First-principles data

## Zr₂CSn (space group R3̄m), in the Ti₂CSn lattice
r2SCAN meta-GGA results
DOS near EF (about ±0.2 eV): 0.359 states/eV per atom
⟨vF⟩: 5.674 10⁵ m/s
direction-averaged ωp: 5.168 eV
Drude ħω_p (ab-plane component): 5.525 eV
free-carrier plasma energy in the c direction: 4.369 eV
product of resistivity and electron mean free path, averaged over directions: 13.51 10⁻¹⁶ Ω m²

## RbCuO₂ (space group Cmcm)
r2SCAN+D3(BJ) results
volume: 19 Å³ per atom
observed: volume 19.50 Å³/atom (diffraction)

## Ta₃AlB₈ (space group P6/mmm)
r2SCAN meta-GGA results
volume: 9 Å³ per atom

## GaAl₄N₂As₃ (space group I4̄m2)
r2SCAN meta-GGA results
lattice parameter a: 3.666 Å
lattice parameter c: 25.07 Å
density: 4.243 g/cc
average nearest-neighbor distance: 2.163 Å

## MgPt2Ni (space group Cmmm), +6.75% shear strain between [010] and [100]
r2SCAN meta-GGA results
DOS near EF (about ±0.2 eV): 0.619 states/eV per atom
⟨vF⟩: 4.553 10⁵ m/s
spin polarization near the Fermi level: -46.11 %
largest local magnetic moment (spin contribution): 0.889 μ_B
strain energy per atom: 21.88 meV atom⁻¹
shear stress τ: 7.263 GPa

## InWO₄ (space group Cmmm)
DFT (PBEsol) results
formation energy from the elements: -1.9 eV per atom

## Au3SeF2 (space group Immm)
r2SCAN meta-GGA results
remark: without LO-TO splitting
highest-frequency Γ mode without LO–TO splitting: 271 cm^-1

## Mg₂Rh₃In (space group Cmmm)
MS0 results
DOS near EF (about ±0.2 eV): 0.352 states/eV per atom

## titanium (space group Pm3̄n)
DFT (PBEsol) results
volume: 17 Å³ per atom
observed: Ti (P63/mmc): volume 17.66 Å³/atom (diffraction)

## Na₂LiAu₃C₆ (space group R32)
MS2 results
volume: 19 Å³ per atom

## SrAl₄S₇ (space group C2/c), -2% strain applied along the [010] axis
DD-RSH-CAM results
theoretical smallest direct gap: 4.777 eV

## cubic BaNbO₃
HSE03+SOC results
DOS near EF (about ±0.2 eV): 0.213 states/eV per atom

## Pb₃Mg₂S₅ (space group R3̄m)
PET-OMAD-S (machine-learned potential) results
G_Hill: 34.51 GPa
VRH Young's modulus: 87.24 GPa
C11: 97.18 GPa
C12: 38.11 GPa
C13: 44.07 GPa
C33: 110.1 GPa

## In3AlPAs3 (space group R3m), +3% uniaxial strain along [1-100]
HISS results
lowest ω_opt(Γ) (< 0 if imaginary): 42.05 cm^-1

## TiTa₂Mo (space group Fm3̄m), in the TiV₂Mo lattice
HSE06 hybrid DFT results
DOS near EF (about ±0.2 eV): 1.035 states/eV per atom
⟨vF⟩: 6.245 10⁵ m/s

## dicesium telluride (space group Pnma)
DFT (PBEsol) results
formation energy from the elements: -1.0 eV per atom
observed: formation enthalpy -361.42 kJ/mol (solution calorimetry)

## Cu2AlInW4O16 (space group C2)
HSE06 hybrid DFT results
mean nearest-neighbour (NN) distance of indium for a coordination number of 6: 2.137 Å
mean nearest-neighbour (NN) distance of aluminum for a coordination number of 6: 1.941 Å

## Ca₂SnGeSe₄ (space group P2/m), ε_biax = -1.5% in the (001) plane
r2SCAN meta-GGA results
remark: without LO-TO splitting
highest-frequency Γ mode without LO–TO splitting: 225 cm^-1

## V₅Mo (space group P3̄m1), ε_biax = -1.2% in the (0001) plane
r2SCAN meta-GGA results
volume: 14 Å³ per atom

## HfTe (space group I4₁md), +4.5% shear, axes [110] and [001]
DFT (PBEsol) results
strain energy per atom: 7.454 meV atom⁻¹
shear stress τ: 2.409 GPa

## M'-yttrium orthotantalate, ε_biax = +2% in the (100) plane
DFT (PBEsol) results
strain energy per atom: 7.906 meV atom⁻¹
average in-plane normal stress (+ tensile, − compressive): 5.052 GPa

## HfPd3Zn2 (space group P4/mmm)
HSE06 hybrid DFT results
DOS near EF (about ±0.4 eV): 0.322 states/eV per atom

## ScNb₂Si (space group P4/mmm), in the ScNb₂Al lattice
LAK results
remark: doubtful
⟨vF⟩: 3.094 10⁵ m/s

## Ag3SbO4 (space group P-43n), +1% uniaxial strain along [110]
r2SCAN meta-GGA results
density: 6.854 g/cc
average nearest-neighbor distance: 2.069 Å
shortest bond length from Sb to its first coordination sphere: 1.896 Å
maximum first-shell bond length around antimony: 1.899 Å
⟨ε⊥⟩: -0.450 %